CHGNet 0.3.0 (machine-learned potential) gives Si3Ge5 (P-43m) (-1% biaxial strain in the (001) plane) a volume of 22.5 Å³ per atom.

In the lab, TiO2 (P42/mnm) shows a volume of 10.39 Å³/atom (diffraction). DFT-PBEsol gives TiO2 (Fd-3m) a volume of 24.1 Å³ per atom.

DFT-PBE gives Ga6PNAs3Sb (Cm) (-0.5% biaxial strain in the (010) plane) a volume of 21.7 Å³ per atom.

When Si2N2O (Cmc21) is measured, the volume is 11.76 Å³/atom (diffraction). DFT-PBE predicts that Si2N2O (Cmc21) has a volume of 12.3 Å³ per atom.

PBE+D3(BJ) predicts that W3MoS7Se (P3m1) has a volume of 17.6 Å³ per atom.

Experiment gives InBi (P4/nmm) a volume of 29.88 Å³/atom (diffraction). DFT-PBE gives InBi (P63mc) a volume of 40.2 Å³ per atom.

DFT-PBE predicts that ordered ZrIn1.5Al1.5 (P-4m2) has a volume of 20.0 Å³ per atom.

DFT-PBEsol predicts that LaMnGa2 (P4/mmm) has a volume of 18.9 Å³ per atom.

Experimentally, unstrained CdTe (F-43m) has a volume of 34.01 Å³/atom (diffraction). SevenNet-0 (machine-learned potential) gives sphalerite-type CdTe (-1% biaxial strain in the (001) plane) a volume of 36.2 Å³ per atom.

SevenNet-l3i5 (machine-learned potential) gives RbCuScN2 (P-4m2) a volume of 19.2 Å³ per atom.

When SiC (P63mc) is measured, the volume is 10.34 Å³/atom (diffraction). RPBE gives 2H-SiC (P63mc) (started as wurtzite) a volume of 10.7 Å³ per atom.

DFT-PBE predicts that MnFeNi6 (P4/mmm) (+1.2% biaxial strain in the (001) plane) has a volume of 11.4 Å³ per atom.

MACE-MPA-0 (machine-learned potential) gives LiInPb2O6 (Pmm2) a volume of 15.5 Å³ per atom.

PET-OMat-S (machine-learned potential) predicts that IrCo (Pm) (-2% biaxial strain in the (010) plane) has a volume of 12.5 Å³ per atom.

DFT-PBE gives NaSbSSe (R3m) a volume of 24.8 Å³ per atom.

Experimentally, unstrained SnO (P4/nmm) has a volume of 17.46 Å³/atom (diffraction). revPBE+D3(BJ) predicts that SnO (Pmn21) (+1% uniaxial strain along [001]) (remark: doubtful: it relaxed to a cell whose proportions differ from the given one's by over 8%) has a volume of 17.7 Å³ per atom.

DFT-PBEsol gives CuZnO2 (P-4m2) (at 4 GPa) a volume of 11.2 Å³ per atom.

DFT-PBE gives Cd4As2S (P3m1) (-1% biaxial strain in the (0001) plane) a volume of 29.8 Å³ per atom.

Experimentally, AgIn2 (I4/mcm) has a volume of 22.17 Å³/atom (diffraction). PET-OMat-S (machine-learned potential) gives AgIn2 (I4/mmm) (started as Fmmm) a volume of 23.6 Å³ per atom.

DFT-PBEsol predicts that BaSrZr2O6 (Pmm2) has a volume of 14.4 Å³ per atom.

LAK gives Ti7C3N4 (I4mm) (at 3 GPa) a volume of 9.9 Å³ per atom.

Measurements on unstrained GeO2 (P42/mnm) find a volume of 9.22 Å³/atom (diffraction). MACE-MPA-0 (machine-learned potential) predicts that rutile GeO2 (-1% uniaxial strain along [100]) has a volume of 9.7 Å³ per atom.

optB88-vdW predicts that antiperovskite Y3InC has a volume of 23.6 Å³ per atom.

When unstrained ZnS (F-43m) is measured, the volume is 20.51 Å³/atom (diffraction). MS2 predicts that sphalerite (ZnS) (+0.75% uniaxial strain along [111]) has a volume of 19.7 Å³ per atom.